When unstrained VSi2 (P6222) is measured, the Debye temperature is 660 K (calorimetric, low-temperature specific heat). We ran DFT-r2SCAN on VSi2 in I4/mmm (in the VGe2 lattice) and found that its elastic Debye temperature is 653.3 K. When SrZrSbAsO8 in Cm is calculated with DFT-PBEsol, the formation energy is -2.13 eV/atom. When LiMgLa2Ru2Si4 in C222 (under biaxial strain of +3% in the (001) plane) is calculated with SevenNet-l3i5 (machine-learned potential), the energy relative to the unstrained cell is 13.11 meV/atom and the mean in-plane stress, positive in tension is 3.792 GPa. When LuInCl6 in C2/m is calculated with PET-MAD-S 1.6+D3(BJ) (machine-learned potential), the volume is 27.5 Å³/atom. When In2AlSb2As in P3m1 is calculated with PET-OMat-S (machine-learned potential), the formation energy is -0.16 eV/atom. When Sb2O3 (phase not stated) at ambient pressure is measured, the density is 5.75 g/cm³ (specific gravity of pigment). We ran r²SCAN+D3(BJ) on Sb2O3 in P2_1/m (under 2 GPa) and found that its lattice constant a is 6.718 Å, its lattice constant b is 7.396 Å, its lattice constant c is 6.805 Å, its density is 5.976 g/cm³, its mean distance to the nearest neighbour is 1.980 Å and its shortest distance from Sb to its first shell of neighbours is 1.966 Å. We ran rVV10 on C6Br6 in P2_1/c (under biaxial strain of +1.5% in the (100) plane) and found that its calculated smallest direct gap is 2.122 eV. We ran DFT-r2SCAN on Ta2VSiC4 in P3m1 and found that its density of states within about 0.2 eV of the Fermi level is 0.294 states/eV per atom, its shear modulus (Hill average) is 91.09 GPa, its Young's modulus (Hill average) is 239.6 GPa, its elastic constant C11 is 365.4 GPa, its elastic constant C12 is 130.0 GPa and its elastic constant C13 is 148.6 GPa. We ran r²SCAN-L on La2AgAuO4 in P-1 (+1% uniaxial strain along [010]) (remark: doubtful) and found that its hole mass (harmonic mean over directions) is 0.898 m_e. Measurements on unstrained InSe (phase not stated) find a band gap of 1.2 eV. When InSe in C2/m (-2% strain applied along the [100] axis) is calculated with rVV10 (remark: doubtful: it relaxed to a cell whose proportions differ from the given one's by over 8%), the calculated band gap is 0.68 eV. When C10H8BCl2N2 (P-1) is measured, the volume is 11.18 Å³/atom (100 K, diffraction). We ran r²SCAN+D3(BJ) on C10H8BCl2N2 in P-1 and found that its volume is 10.9 Å³/atom. When SO2 in Aea2 is calculated with PBE0-1/3, the calculated band gap is 5.70 eV. We ran PET-MAD-S 1.6 (machine-learned potential) on Ti2WCu6 in P6/mmm and found that its elastic constant C44 is 32.04 GPa, its Poisson's ratio (Hill average) is 0.323, its longitudinal speed of sound in a polycrystal is 4.961 km/s, its transverse speed of sound in a polycrystal is 2.539 km/s and its elastic Debye temperature is 360.4 K. We ran DFT-r2SCAN on CuIrNi2Al4 in Pmm2 and found that its formation energy is -0.67 eV/atom. We ran DFT-PBEsol on BaCaBiBr in R-3m (-1.5% uniaxial strain along [1-100]) and found that its volume is 38.0 Å³/atom. When Ru2PdNiSiGe3 in P1 (P1 order with 17% unlike pairs) is calculated with PET-OMat-S (machine-learned potential), the formation energy is -0.35 eV/atom. We ran PBEsol+DMFT on γ-MnS in P63mc (at 6 GPa) (remark: not the ground state) and found that its largest lasting moment of a d shell in the paramagnet is 0.509 μB, its largest instantaneous moment of a d shell is 2.030 μB and its mass enhancement of the quasiparticles is 1.627. When Nb3C4 in Immm (in the Nb3B4 lattice) is calculated with DFT-r2SCAN, the density of states within about 0.2 eV of the Fermi level is 0.400 states/eV per atom. We ran DFT (LDA) on CsRbPdSi2 in P3m1 and found that its hole mass (harmonic mean over directions) is 0.632 m_e, its shear modulus (Hill average) is 8.77 GPa, its Young's modulus (Hill average) is 23.24 GPa, its elastic constant C11 is 20.94 GPa and its elastic constant C12 is 12.62 GPa. We ran DFT-r2SCAN on Cu10AlIn in P-62m (+1% biaxial strain in the (0001) plane) and found that its lattice constant a is 4.554 Å, its lattice constant c is 8.444 Å, its density is 8.509 g/cm³, its mean distance to the nearest neighbour is 2.562 Å, its shortest distance from Cu to its first shell of neighbours is 2.534 Å and its longest distance from Cu to its first shell of neighbours is 2.717 Å. When Bi2S2Se in R-3m is calculated with r²SCAN+D3(BJ), the bulk modulus is 35 GPa. In experiments on CaGe2O5 (phase not stated) at ambient pressure, the density is 4.86 g/cm³. When titanite-type CaGe2O5 in C2/c (at 8 GPa) is calculated with DFT-r2SCAN, the lattice constant a is 6.388 Å, the lattice constant b is 8.703 Å, the lattice constant c is 6.753 Å, the density is 5.068 g/cm³, the mean distance to the nearest neighbour is 1.823 Å and the shortest distance from Ca to its first shell of neighbours is 2.273 Å. We ran DFT-PBEsol on FeCo3Pd in P-1 and found that its volume is 11.5 Å³/atom. When ordered Mg0.25Cd0.5Hg0.25S in I-42m (+1.6% strain applied along the [100] axis) is calculated with DFT-HSE06, the calculated smallest direct gap is 2.193 eV, the median energy of the optical transitions is 7.016 eV, the energy relative to the unstrained cell is 0.572 meV/atom and the uniaxial stress, positive in tension is 0.495 GPa.